Calculated properties

Compound & Symmetry & Case & Theory & Result & measured \\
\hline
cubic BaCd & Pm-3m, cubic & - & DFT (r2SCAN) & density 5.45 g/cm³; energy above competing phases -24 meV/atom; cohesive energy 1.90 eV/atom; states at Fermi level 0.71 per eV per atom & - \\
Li3CaGa2 & C2/m & (10-1) surface & DFT (r2SCAN) & work function 2.87 eV & - \\
LiScSi2O6 pyroxene & C2/c, monoclinic & - & DFT (r2SCAN) & formation energy -3.17 eV per atom & - \\
tetragonal CaZr2Ir2 & I4/mmm, tetragonal & - & DFT (r2SCAN) & formation energy -0.78 eV per atom & - \\
orthorhombic HfVW & Cmcm, orthorhombic & - & DFT (r2SCAN) & bulk modulus 196 GPa & - \\
CaPd2As & Pnma & - & the RPA on formation and cohesion (on r2SCAN's orbitals) & cohesive energy by the RPA 3.72 eV per atom & - \\
Ga3SiCN3 & Pm & - & AFQMC on cohesion (with the RPA's size correction) & cohesive energy by AFQMC 5.09 eV per atom; share of the cohesive energy that comes from correlation 41 % & - \\
orthorhombic strontium metaborate (001) & Pbcn, orthorhombic & - & DFT (r2SCAN) & ionization energy 6.18 eV & - \\
tetragonal PbSiO4 & I-4, tetragonal & - & DFT (r2SCAN) & formation energy -1.77 eV per atom & - \\
tetragonal tungstia & P4/nmm, tetragonal & - & hybrid DFT (HSE06) & volume 13.9 Å³ per atom & volume = 13.83 Å³/atom (diffraction) \\
cubic ScCu4Sn & F-43m, cubic & - & DFT (r2SCAN) & magnetic moment 0.00 μB per atom & - \\
LaPt6B2 & P6/mmm & - & the RPA on the bulk modulus (on r2SCAN's orbitals) & bulk modulus by the RPA 192 GPa & - \\